{"formula": "ordered W0.5Mo0.5", "sg": "Cmmm, No. 65", "case": "biaxial ε∥ = +1%, (001) plane", "xc": "PBE", "computed energy band gap [eV]": 0.00}
{"formula": "Ag2BiPS4", "sg": "C2/m, No. 12", "xc": "PBEsol+D3", "computed energy band gap [eV]": 0.00}
{"formula": "AuAg2Cl3", "sg": "Cmcm, No. 63", "xc": "PBEsol+U", "computed energy band gap [eV]": 0.16}
{"formula": "ordered LiCl0.75Br0.25", "sg": "C2/m, No. 12", "case": "biaxial ε∥ = -1.5%, (001) plane", "xc": "PBE", "computed energy band gap [eV]": 5.68}
{"formula": "PtTe2", "case": "sheet, +2.25% uniaxial strain along a shortest lattice vector", "xc": "PBE+SOC", "computed energy band gap [eV]": 0.38}
{"formula": "LaScO3", "sg": "P3m1, No. 156", "case": "P = 2 GPa", "xc": "HSE06", "computed energy band gap [eV]": 5.20, "experiment": "LaScO3 (Pnma) at ambient pressure: band gap = 6.0 eV (onset of optical conductivity)"}
{"formula": "YLuSi2O7", "sg": "C2, No. 5", "case": "+0.8% strain applied along the [001] axis", "xc": "HSE06@PBE", "computed energy band gap [eV]": 6.66}
{"formula": "cubic perovskite CsSnF3", "xc": "HSE06@PBE", "computed energy band gap [eV]": 2.20}
{"formula": "spinel Si3N4", "xc": "PBE0", "computed energy band gap [eV]": 5.51, "experiment": "band gap = 4.8 eV (cubic spinel, powder, soft X-ray absorption and emission spectroscopy)"}
{"formula": "Li2ClI", "sg": "R-3m", "case": "-1.2% biaxial strain in the (10-10) plane", "xc": "GW (G0W0 from PBE)", "computed energy band gap [eV]": 5.21}
{"formula": "HfSnS2Se2", "sg": "P3m1, No. 156", "case": "ε = -2.25% along [11-20], all other strain components zero", "xc": "HSE06", "computed energy band gap [eV]": 1.19}
{"formula": "γ-TiCu", "case": "P = 6 GPa", "xc": "rev-vdW-DF2", "computed energy band gap [eV]": 0.00}